Simulation summary

[PBE0] CuCrO2 (space group R-3m): formation enthalpy = -1.7 eV/atom [experimental value: formation enthalpy = -670.8 kJ/mol (delafossite 3R, powder, 298 K, third-law analysis of literature emf data with measured heat capacity)]
[rev-vdW-DF2] HoVO4 (space group I41/amd): formation enthalpy = -3.2 eV/atom
[DFT-PBE] Na2O (space group Fm-3m): formation enthalpy = -1.2 eV/atom [experimental value: formation enthalpy = -414.22 kJ/mol, or -1.431 eV/atom (298.15 K)]
[r2SCAN+D3] Nb5Ga3 (space group I4/mcm): formation enthalpy = -0.4 eV/atom [experimental value: formation enthalpy = -212 kJ/mol (give or take 0.018, by direct synthesis calorimetry)]
[DFT-PBE] monoclinic O3W (space group P21/c, monoclinic): formation enthalpy = -2.2 eV/atom [experimental value: formation enthalpy = -195.7 kcal/mol (298 K)]
[SCAN] cubic CaO3Ti (space group Pm-3m, cubic): formation enthalpy = -3.4 eV/atom [experimental value: CaO3Ti (Pnma): formation enthalpy = -397.4 kcal/mol]
[RPBE] Al2O4Zn spinel (space group Fd-3m, cubic): formation enthalpy = -2.4 eV/atom [experimental value: formation enthalpy = -493.6 kcal/mol (gahnite, 298 K)]
[vdW-DF2] hexagonal CrH (space group P63/mmc, hexagonal): formation enthalpy = 0.2 eV/atom [experimental value: formation enthalpy = -6 kJ/mol, or -0.031 eV/atom (298 to 423 K)]
[DFT-PBEsol] thiospinel Cr2FeS4: formation enthalpy = -0.6 eV/atom [experimental value: formation enthalpy = -566.8 kJ/mol (daubreelite, 298.15 K)]
[DFT-r2SCAN] LiCrGe2O6 (space group P21/c): formation enthalpy = -2.1 eV/atom
[PBE+D3] Al2Co3O12Si3 garnet (remark: D3 may have made this false): formation enthalpy = -2.2 eV/atom
[HSE06, corrected for spin-orbit coupling] Heusler Ni2HfAl (space group Fm-3m): formation enthalpy = -0.6 eV/atom [experimental value: formation enthalpy = -232.8 kJ/mol (high-temperature direct synthesis calorimetry)]
[DFT-PBEsol] InNd4S9Sb (space group P43212, tetragonal): formation enthalpy = -1.6 eV/atom
[HSE06, corrected for spin-orbit coupling] AuGa2 (space group Fm-3m, cubic): formation enthalpy = -0.3 eV/atom
[OFR2] B11 AuTi: formation enthalpy = -0.5 eV/atom
[rev-vdW-DF2] AgCs2S4V (space group Fddd, orthorhombic): formation enthalpy = -1.1 eV/atom
[r2SCAN+U+rVV10, corrected for spin-orbit coupling] CdCl2-type I2Ni: formation enthalpy = -0.3 eV/atom [experimental value: formation enthalpy = -96.42 kJ/mol, or -0.3331 eV/atom (298.15 K, value selected in a critical review of measurements)]
[HSEsol] AsFe2 (space group P4/nmm, tetragonal): formation enthalpy = -0.1 eV/atom
[AM05] triclinic P4Ru: formation enthalpy = -0.5 eV/atom
[DFT-PBEsol] Dy4GaSbS9 (space group Aea2): formation enthalpy = -1.6 eV/atom
[rVV10] chalcopyrite As2CdSn: formation enthalpy = -0.1 eV/atom [experimental value: formation enthalpy = -60.7 kJ/mol]
[r2SCAN0] mullite-type Bi2Ga4O9: formation enthalpy = -1.9 eV/atom
[revPBE+D3] thiospinel CuS4V2: formation enthalpy = -0.8 eV/atom
[DFT-r2SCAN] rhombohedral perovskite Cl3CsGe: formation enthalpy = -1.5 eV/atom
[AM05] MnGa4 (space group Im-3m): formation enthalpy = -0.2 eV/atom
[RPA] HoAu3 (space group Pmmn), on the r2SCAN structure: formation enthalpy = -0.7 eV/atom
[B3LYP] orthorhombic BaO5Si2: formation enthalpy = -3.2 eV/atom [experimental value: formation enthalpy = -2553 kJ/mol (298 K, calorimetry)]
[optB88-vdW] CsGdHgSe3 (space group Cmcm, orthorhombic): formation enthalpy = -1.3 eV/atom
[vdW-DF3-opt2] ThOTe (space group P4/nmm): formation enthalpy = -2.8 eV/atom
[DFT-PBE] rocksalt SeYb (space group Fm-3m, cubic): formation enthalpy = -1.9 eV/atom [experimental value: formation enthalpy = -443.9 kJ/mol (298 K, mean of second and third law, EuSe thermal functions used, Knudsen weight loss)]
[revPBE] ZrAu2 (space group I4/mmm): formation enthalpy = -0.6 eV/atom
[rVV10] BeBr2 (space group Ibam, orthorhombic): formation enthalpy = -1.0 eV/atom [experimental value: formation enthalpy = -353.5 kJ/mol (298.15 K)]